Calculated properties

HSE06+D3 predicts that C$_{5}$H$_{9}$NO$_{6}$S (space group P-1) (+3% [001] uniaxial strain, lateral dimensions fixed) has a calculated E$_{g}$^dir of 4.760 eV, an energy difference ΔE with respect to the unstrained lattice of 0.506 meV atom⁻¹ and a uniaxial stress (tension positive) of 1.176 GPa.
DFT-LDA predicts that Si3Ge4 (space group C2/m) (at 1 GPa) has a calculated E$_{g}$^dir of 0.881 eV.
RS-DDH gives O (space group C2/m) (at p = 1.5 GPa) a calculated E$_{g}$^dir of 2.548 eV.
Measurements on unstrained ScVO4 (I41/amd) find an optical gap of 3.49 eV (77 K, lowest band of the luminescence excitation spectrum). hybrid DFT (HSE06) predicts that zircon ScVO$_{4}$ (biaxial ε$_{∥}$ = +2%, (001) plane) has a calculated E$_{g}$^dir of 4.287 eV, an energy difference ΔE with respect to the unstrained lattice of 7.106 meV atom⁻¹ and a mean in-plane stress σ$_{∥}$ (positive = tensile) of 4.932 GPa.
Experiment gives unstrained SrTiO3 (cubic perovskite, Pm-3m) a smallest direct gap of 3.77 eV (single crystal, 300 K, spectroscopic ellipsometry). hybrid DFT (HSE06) gives SrTiO$_{3}$ (space group Amm2) (with the lattice vectors of BaTiO$_{3}$) a calculated E$_{g}$^dir of 4.436 eV and an orientationally averaged effective hole mass (harmonic average) of 1.279 mₑ.
HSE06+D3 predicts that LuHI$_{2}$ (space group P6$_{3}$/mmc) (ε_[11-20] = +1.6%, uniaxial) has a calculated E$_{g}$^dir of 4.052 eV and an energy difference ΔE with respect to the unstrained lattice of 1.475 meV atom⁻¹.
SCAN gives InAl4As4Sb (space group R3m) (+1% biaxial strain in the (0001) plane, other dimensions held) a calculated E$_{g}$^dir of 0.843 eV.
sX-LDA predicts that Au$_{2}$GeSe$_{3}$ (space group Cc) has a calculated E$_{g}$^dir of 1.603 eV.
EV93 gives C8H6N2O2S4 (space group P-1) a calculated E$_{g}$^dir of 1.297 eV.
rev-vdW-DF2 predicts that MgCdSn$_{4}$O$_{6}$ (space group Pm) (biaxial ε$_{∥}$ = -1%, (001) plane) has a calculated E$_{g}$^dir of 1.050 eV.
rVV10 predicts that C$_{5}$H$_{13}$Cl$_{3}$N$_{2}$Cd (space group P2$_{1}$) has a calculated E$_{g}$^dir of 4.123 eV.
DFT (PBEsol) predicts that monoclinic AlNbO4 (space group C2/m) (+0.75% uniaxial strain along [010]) has a calculated E$_{g}$^dir of 3.811 eV.
DFT-LDA predicts that TiPt$_{2}$S$_{5}$Se (space group P3m1) (biaxial ε$_{∥}$ = +2%, (0001) plane) (remark: doubtful: the gap is so narrow that the bands may be crossed or inverted) has a calculated E$_{g}$^dir of 0.242 eV.
As measured, Bi2S3 (Pnma) has a smallest direct gap of 1.7 eV (electrodeposited film). DFT (PBEsol) predicts that Bi$_{2}$S$_{3}$ (space group R-3c) has a calculated E$_{g}$^dir of 1.323 eV.
DFT (r2SCAN) predicts that Cd3Zn3S2Se4 (space group P3m1) has a calculated E$_{g}$^dir of 1.355 eV.
DD-RSH-CAM predicts that CaCdPH (space group P6$_{3}$mc) (biaxial ε$_{∥}$ = -1%, (0001) plane) has a calculated E$_{g}$^dir of 2.579 eV.
hybrid DFT (HSE06) predicts that Fr$_{2}$NiF$_{6}$ (space group Fm-3m) (+1.5% (001) biaxial strain, out-of-plane dimension fixed) has a calculated E$_{g}$^dir of 4.592 eV.
HSE06+D3 predicts that GeCl3 (space group R-3) (at 2 GPa) has a calculated E$_{g}$^dir of 5.014 eV and a median optical transition energy E$_{med}$ of 10.34 eV.
hybrid DFT (HSE06) gives Na$_{2}$O (space group Fd-3m) (biaxial ε$_{∥}$ = +2%, (111) plane) a calculated E$_{g}$^dir of 2.343 eV, an energy difference ΔE with respect to the unstrained lattice of 2.097 meV atom⁻¹ and a mean in-plane stress σ$_{∥}$ (positive = tensile) of 0.420 GPa.
hybrid DFT (HSE06) predicts that Na$_{2}$TiF$_{6}$ (space group P-31m) has a calculated E$_{g}$^dir of 7.144 eV.
HSE06+D3 gives rhombohedral Sb$_{2}$Te$_{3}$ (space group R-3m) (+3.38% [1-100]/[0001] shear strain) a calculated E$_{g}$^dir of 0.366 eV, an energy difference ΔE with respect to the unstrained lattice of 2.164 meV atom⁻¹ and a shear stress of 0.578 GPa.
HLE17 gives C8O4Te2 (space group Pnnm) a calculated E$_{g}$^dir of 1.196 eV.
hybrid DFT (HSE06) gives YScTaNbO$_{8}$ (space group P2) (ε_[100] = +3%, uniaxial) a calculated E$_{g}$^dir of 5.365 eV.
Experiment gives Cs2HgSe2 (Pbam) an optical gap of 3.0 eV (at an unstated temperature, by diffuse reflectance, on a powder). hybrid DFT (HSE06) predicts that Cs$_{2}$HgSe$_{2}$ (space group C2/m) has a calculated E$_{g}$^dir of 2.653 eV.